compound & space group & system & theory & remark & result & expt. \\
\hline
SnGeSi₄ & Imm2 & external pressure of 1 GPa & HSE06 hybrid DFT & - & calculated bandgap energy 0.9 eV & - \\
Ti₃MoGa₂ & P4/mmm & - & r2SCAN+rVV10 & doubtful: it includes the strain energy of another functional's geometry & E_f -0.4 eV atom⁻¹ & - \\
Y2ZrNiCu2Al3 & Amm2 & - & HSE12s & - & density of states within about 0.2 eV of the Fermi energy 0.625 states/eV per atom & - \\
HfV₂C₂ & Immm & - & r2SCAN+D3(BJ) & - & calculated bandgap energy 0.0 eV & - \\
NbPt₂ & Cmcm & - & SevenNet-0 (machine-learned potential) & - & K0 191 GPa & - \\
PdSnSb & F4̄3m & - & r2SCAN meta-GGA & - & volume per atom 23 A^3/atom & - \\
MgCdHg₂S₄ & Pm & - & DFT-LDA & - & volume per atom 24 A^3/atom & - \\
Hg3ZnSeTe3 & Pmm2 & +0.8% biaxial strain in the (001) plane & Stillinger-Weber (force field) & - & lowest q = 0 optical phonon frequency ν_opt (minus sign if imaginary) 39.90 cm⁻¹ & - \\
HfTi2 & P-6m2 & - & HSE06 hybrid DFT & - & E_f 0.1 eV atom⁻¹ & - \\
SrCaCu₂As₂ & P3̄m1 & - & r2SCAN meta-GGA & - & volume per atom 21 A^3/atom & - \\
TiCoNiAl₃ & I4/mmm & - & MACE-MPA-0 (machine-learned potential) & - & volume per atom 13 A^3/atom & - \\
magnesium germanium nitride & R3̄m & - & SOGGA & doubtful: the cell is unstable against strain in DFT & stiffness matrix element C11 127.9 GPa; stiffness matrix element C12 43.97 GPa; stiffness matrix element C13 48.64 GPa; stiffness matrix element C33 329.0 GPa; stiffness matrix element C44 -39.58 GPa & - \\
HfZr₃O & Pm3̄m & - & rSCAN & - & density of states within about 0.2 eV of the Fermi energy 0.705 states/eV per atom & - \\
H5NBr2 & Imm2 & on the lattice of H5NCl2 & DD-PBE0 & - & calculated Eg^dir 7.450 eV & - \\
TiCuZnIn & F4̄3m & - & MACE-MPA-0 (machine-learned potential) & - & volume per atom 16 A^3/atom & - \\
Ba₂LuPO₆ & Fm3̄m & (001) in-plane biaxial strain of +0.8% & HSE06 hybrid DFT & - & calculated bandgap energy 6.2 eV & - \\
CdBe₃Te₄ & R3m & - & r2SCAN meta-GGA & - & ρ_calc 5.285 g/cm^3; mean nearest-neighbor separation 2.485 Å; unit cell dimension a 4.135 Å; c-axis lattice parameter 41.38 Å; average distance from the Be site to its 4 nearest neighbors 2.493 Å & - \\
GaAlTeS & P3m1 & - & DFT-LDA & doubtful & orientationally averaged effective hole mass (harmonic average) 0.244 mₑ & - \\
ordered Hg₀.₂₅Cd₀.₇₅Te & I4̄2m & - & DFT-LDA & - & E_f -0.3 eV atom⁻¹ & - \\
stannite Cu2HgGeTe4 & I-42m & - & MS2 & doubtful: it includes the strain energy of another functional's geometry & E_f -0.1 eV atom⁻¹ & - \\
Fr2MoOBr5 & I4mm & - & HSE06 hybrid DFT & - & maximum spin magnetic moment on a single atom 0.480 μ_B & - \\
TiNbMn₂ & P4/mmm & - & r2SCAN meta-GGA & - & net magnetization 0.1 μB per atom & - \\
ZrMoZn4 & F-43m & - & HSEsol & - & volume per atom 15 A^3/atom & - \\
HfMoN₂ & Pmmn & - & DFT (PBEsol) & - & lowest q = 0 optical phonon frequency ν_opt (minus sign if imaginary) -202.2 cm⁻¹ & - \\
NaCl-type indium monotelluride & - & ε = -3% along [111], all other strain components zero & CHGNet 0.3.0 (machine-learned potential) & without LO-TO splitting & top zone-centre optical mode 22 cm⁻¹ & - \\
Gd2Si2O7 & C2/m & +1.5% biaxial strain in the (100) plane, other dimensions held & DFT (PBEsol) & without LO-TO splitting & top zone-centre optical mode 1031 cm⁻¹ & - \\
MgZrCuAg & F4̄3m & - & DFT (PBEsol) & without LO-TO splitting & top zone-centre optical mode 256 cm⁻¹ & - \\
TaW5 & P-3m1 & - & EAM (force field) & - & volume per atom 16 A^3/atom & - \\
TiP-type zirconium monoarsenide & - & external pressure of 10 GPa & r2SCAN meta-GGA & - & unit cell dimension a 3.732 Å; c-axis lattice parameter 12.68 Å; ρ_calc 7.216 g/cm^3; mean nearest-neighbor separation 2.646 Å; min. Zr–1NN distance 2.615 Å; longest Zr bond length in the first coordination shell 2.737 Å & ZrAs (P63/mmc) at ambient pressure: a = 3.805 Å (powder X-ray diffraction) \\
monoclinic NiP2 & C2/c & +3% biaxial strain in the (010) plane & r2SCAN meta-GGA & - & energy difference ΔE with respect to the unstrained lattice 20.66 meV/atom; average in-plane stress (σxx + σyy)/2 (tensile > 0) 7.309 GPa & - \\
KLu₂FeO₆ & R3̄ & - & r2SCAN+rVV10 & doubtful: it includes the strain energy of another functional's geometry & E_f -2.6 eV atom⁻¹ & - \\
Mo₄InB₂P & P6̄m2 & - & DFT (PBEsol) & - & volume per atom 14 A^3/atom & - \\